PBE+U gives Fe2Co2Al2O9 in Pbam a formation energy from the elements of -1.95 eV per atom.

PET-MAD-S 1.6 (machine-learned potential) predicts that B2 RuZr in Pm-3m has a formation energy from the elements of -0.73 eV per atom. Experimentally, it has a formation enthalpy of -137 kJ/mol (calorimetry).